DFT results

Crystal	Symmetry	Case	observed	Method	Remark	Result
Fe5B2Si	I4/mcm	under an applied pressure of 9 GPa	Fe5B2Si (tetragonal Cr5B3 type, I4/mcm) at ambient pressure: saturation moment per atom 1.133 μB (ceramic, 5 K, SQUID magnetometry)	DFT (PBEsol)	-	net magnetic moment μ 0.9 μ_B/atom
Mo3Ag	Pm-3n	-	-	PET-OMAD-S (machine-learned potential)	-	isotropic shear modulus μ (Hill approximation) 75.42 GPa; E_Hill 204.6 GPa; C11 405.7 GPa; C12 154.2 GPa; C44 52.87 GPa; isotropic Poisson ratio (VRH) 0.357
MgHgZn8Se6Te4	C2	-	-	DFT (PBEsol)	-	computed lowest direct band-gap energy E_dir 0.772 eV
ScSCl	Pmmn	-	-	B1WC	-	computed VBM–CBM gap 3.1 eV
C14H12N2O4	P-1	(001) biaxial strain, ε = +1.6%	-	rVV10	-	E_strained − E_unstrained 0.156 meV per atom; ⟨σ_∥⟩ (tension positive) 0.156 GPa
Ni2In-type Mn2Sn	P63/mmc	spins ferromagnetic	Mn2Sn (P63/mmc): saturation moment per atom 0.9 μB	vdW-DF-C09	-	net magnetic moment μ 1.9 μ_B/atom
HfNi4S4	I-42m	(110) biaxial strain, ε = +1%	-	PET-MAD-S 1.6 (machine-learned potential)	-	average volume per atom 16 A^3/atom
Cr2MoVN4	P-6m2	(0001) biaxial strain, ε = -0.75%	-	vdW-DF2	-	N(E) within ~0.2 eV of E_F 0.566 states/eV per atom; E_strained − E_unstrained 2.002 meV per atom; ⟨σ_∥⟩ (tension positive) -4.450 GPa
Mg12Zn2In3Ga	P-6	-	-	rMS-RPBEl	-	N(E) within ~0.4 eV of E_F 0.385 states/eV per atom
Ba4TiRu3O12	R-3m	under an applied pressure of 2.5 GPa	-	r2SCAN meta-GGA	-	volume change -1.736 %
Hf6PtAl2	P-62m	uniaxial strain ∥ [1-100]: +1.6%, transverse dimensions constant	-	WC	-	N(E) within ~0.2 eV of E_F 0.878 states/eV per atom
C28H26Si2	P-1	-	-	PBEsol+D3(BJ)	doubtful	orientationally averaged effective hole mass (harmonic average) 4.780 m_0